Calculated properties

Compound  Symmetry  Case  Theory  Remark  Result  measured
tetragonal BaMgAl  I4/mmm, No. 139  -  HSE  -  average volume per atom 32.1 Å^3/atom  -
In3Ga3Sb4As2  P3m1  -  GGA-PBEsol  -  formation energy from the elements -0.09 eV atom⁻¹  -
trigonal HgCdSTe  P3m1, No. 156  -  r²SCAN  doubtful  isotropic average of the lattice thermal conductivity tensor at 300 K 1.013 W/(m K); basal-plane (⊥ c) lattice thermal conductivity at T = 300 K 1.116 W/(m K); κ$_L$ along the c axis at 300 K 0.808 W/(m K); Tr(κ$_L$)/3 at 300 K with zero isotopic mass variance 1.019 W/(m K)  -
tetragonal LaZr$_2$Ir$_2$  I4/mmm, No. 139  lattice parameters set to LaTa$_2$Ir$_2$ values  r²SCAN  -  DOS near E$_F$ (about ±0.2 eV) 0.639 states/eV per atom; Drude ħω_p (rms average over x, y and z) 3.827 eV; basal-plane Drude plasma energy ħω_p 4.094 eV; Drude plasma frequency for light polarized along c 3.229 eV; mean ρ$_0$ × λ over crystal directions 15.45 10⁻¹⁶ Ω m²; in-plane ρλ product 13.92 10⁻¹⁶ Ω m²  -
tetragonal K$_2$NaNbO$_4$  I$\bar{4}$, No. 82  -  HISS+SOC  -  calculated energy gap 6.29 eV  -
tetragonal Si$_3$C$_2$Ge  I$\bar{4}$m2, No. 119  ε$_{biax}$ = +3% in the (100) plane  HSE  -  DOS near E$_F$ (about ±0.2 eV) 0.108 states/eV per atom; mean in-plane stress σ$_∥$ (positive = tensile) 8.435 GPa  -
monoclinic Si$_2$TeS$_3$  Cm, No. 8  -  rVV10  -  CBM effective mass 0.76 m_e  -
orthorhombic silver aluminum oxide  -  uniaxial ε_[001] = +4.5%, ε$_⊥$ = 0  GGA-PBEsol  -  minimum optical phonon frequency ω$_{min}$ at the Γ point (imaginary modes negative) 43.39 1/cm  -
wurtzite-stannite MgCu$_2$SiS$_4$  -  ε$_{biax}$ = -2.4% in the (010) plane  SCAN+rVV10  -  strain energy per atom 9.949 meV per atom; mean in-plane stress σ$_∥$ (positive = tensile) -3.500 GPa  -
SnSi6C7  R3m  -  r²SCAN  -  directionally averaged hole effective mass (harmonic mean) 0.603 m_e  -
B4 magnesium sulphide  -  -  AM05  -  average volume per atom 23.3 Å^3/atom  MgS (Fm-3m): volume = 17.61 Å³/atom (diffraction)
rhombohedral Ca$_2$Pt$_3$Cu  R$\bar{3}$m, No. 166  -  r²SCAN  -  average volume per atom 18.0 Å^3/atom  -
rhombohedral In$_4$Al$_3$P$_4$Bi$_3$  R3m, No. 160  -  r²SCAN  -  average volume per atom 28.3 Å^3/atom  -
Nb2Ni2SiGe  Imma  -  MACE-MPA-0 (machine-learned potential)  -  formation energy from the elements -0.61 eV atom⁻¹  -
trigonal InAl$_3$P$_3$As  P3m1, No. 156  -  r²SCAN  -  average volume per atom 22.4 Å^3/atom  -
trigonal Ga$_5$AlP$_4$As$_2$  P3m1, No. 156  -  GFN1-xTB (tight binding)  without LO-TO splitting  highest-frequency Γ mode without LO–TO splitting 385 1/cm  -